Simulation summary

formula	space group	system	theory	remark	result	experiment
rhombohedral PdCo3Si4	R3	at 12 gigapascals	PBEsol	-	N(E) within ~0.2 eV of E_F 0.403 states/eV per atom	-
alpha-sodium molybdate	-	-1% [001] uniaxial strain	PBEsol	without LO-TO splitting	highest Γ-point phonon frequency 897 cm-1	unstrained Na2MoO4 (cubic spinel, Fd-3m): highest zone-centre phonon = 888 cm⁻¹ (powder, 300 K, Raman spectroscopy)
tetragonal indium monotelluride	I4/mcm	-	LDA	-	formation enthalpy -0.27 eV/atom	formation enthalpy = -71.2 kJ/mol (298.15 K, direct synthesis in a calorimetric bomb)
wurtzite magnesia	P6_3mc	-	PBE+D3(BJ)	-	calculated electronic band gap 3.44 eV	MgO (NaCl type, Fm-3m): band gap = 8.0 eV
monoclinic NbTaHf6C8	C2/m	-4.5% isotropic strain within the (001) plane	LAK	-	N(E) within ~0.4 eV of E_F 0.193 states/eV per atom	-
tetragonal Pb4FeMn	I422	-	r2SCAN	-	net magnetic moment μ 1.04 μB per atom	-
orthorhombic Ni5CoPdMn	Pmm2	-	r2SCAN	-	net magnetic moment μ 1.15 μB per atom	-
tetragonal Cd2SnSe3	I4/mmm	+2.4% biaxial strain parallel to (100), zero out-of-plane strain	PBE	-	average nearest-neighbor distance 2.909 Å; shortest Se–neighbor distance in the first coordination shell 2.879 Å; longest Se bond length in the first coordination shell 3.031 Å	-
Sr2ZrNbO6	P4/mmm	-	SevenNet-l3i5 (machine-learned potential)	without LO-TO splitting	highest Γ-point phonon frequency 735 cm-1	-
thortveitite-type Mn2P2O7	C2/m	+1% biaxial strain in the (100) plane, other dimensions held	PBE	-	net magnetic moment μ 0.91 μB per atom	-
orthorhombic Al8CaBa	Cmmm	-	PBEsol	without LO-TO splitting	highest Γ-point phonon frequency 386 cm-1	-
cubic sodium sulphide	Fm-3m	at 4 gigapascals	r2SCAN+rVV10	-	V/N 20.5 A^3/atom	Na2S (Fm-3m) at ambient pressure: volume = 23.39 Å³/atom (diffraction)
SnGe3Se4	-	isolated sheet, biaxial strain ε_∥ = -1.6%	PBE	doubtful	electron affinity χ 3.37 eV	-
LuGa2AlO6	Cm	-	PBE	-	hole effective mass (harmonic mean over directions) 0.989 m0	-
tetragonal Sn2LaNaO6	P4/mmm	-	PBE	-	calculated lowest direct bandgap 2.262 eV	-
rock-salt indium(III) nitride	Fm-3m	geometry optimized from Pmmn	PBEsol	-	N(E) within ~0.4 eV of E_F 0.047 states/eV per atom	-
WSTe	-	isolated sheet, biaxial strain ε_∥ = +0.5%	r2SCAN	-	strain energy 0.582 meV/atom; mean in-plane stress (σ_xx + σ_yy)/2 (negative in compression) 0.716 N/m	-
tetragonal Ni2KSe2	I4/mmm	-2% isotropic strain within the (001) plane	PBEsol	-	minimum optical phonon frequency ω_min at the Γ point (imaginary modes negative) 71.42 cm-1	-
orthorhombic Ta3HfSe5O3	Pmm2	-	PBEsol	-	lattice parameter a 3.334 Å; b-axis lattice constant 8.920 Å; c-axis lattice parameter 7.770 Å; density 8.366 g/cm3; average nearest-neighbor distance 2.205 Å	-
β-SnSe	Cmcm	+2% biaxial strain in the (010) plane, other dimensions held	rev-vdW-DF2	without LO-TO splitting	highest Γ-point phonon frequency 162 cm-1	-
tetragonal Sn3ZnO4	P4mm	at 3 gigapascals	HSE06@PBE	-	calculated electronic band gap 0.92 eV	-
tetragonal Ni5PtFe2Mn2	P4mm	-	RPBE	doubtful: it includes the strain energy of another functional's geometry	formation enthalpy -0.06 eV/atom	-
trigonal Zr4Ge3Sn	P3m1	-	PET-MAD-S 1.6 (machine-learned potential)	-	formation enthalpy -0.09 eV/atom	-
tetragonal ZnMgF4	P-42_1m	+3% biaxial strain parallel to (001), zero out-of-plane strain	PBE+D3	-	calculated lowest direct bandgap 4.760 eV	-
WMoS4	-	isolated sheet, biaxial strain ε_∥ = +6%	GFN1-xTB (tight binding)	-	strain energy 75.17 meV/atom; mean in-plane stress (σ_xx + σ_yy)/2 (negative in compression) 5.935 N/m	-
tetragonal Pd3As	I-4	lattice fixed to that of Pd3P	PBEsol	-	N(E) within ~0.4 eV of E_F 0.384 states/eV per atom	-
hexagonal yttrium disilicide	P6/mmm	-	PBEsol	-	density 4.319 g/cm3; average nearest-neighbor distance 2.583 Å; lattice parameter a 4.068 Å; c-axis lattice parameter 3.892 Å; average distance from the Si site to its 3 nearest neighbors 2.349 Å	density = 4.265 g/cm³ (hexagonal, X-ray), a = 3.83, c = 4.14 Å (diffraction)
monoclinic AlGa3In2N6	Pm	-0.75% isotropic strain within the (001) plane	GFN1-xTB (tight binding)	-	strain energy 0.862 meV/atom; mean biaxial stress (tension positive) -1.310 GPa	-
tetragonal NbNiNaO4	P4_322	-	r2SCAN	-	net magnetic moment μ 0.00 μB per atom	-
orthorhombic AgCoSi2	Pmn2_1	at 3 gigapascals	PBEsol	-	V/N 13.5 A^3/atom	-
MoNiP2	P-3m1	-	PBEsol	doubtful	mean Fermi velocity ⟨v_F⟩ 4.743 10⁵ m/s	-
orthorhombic Al3AsSb2	Imm2	-1% isotropic strain within the (001) plane	PET-MAD-S 1.6 (machine-learned potential)	-	V/N 26.9 A^3/atom	-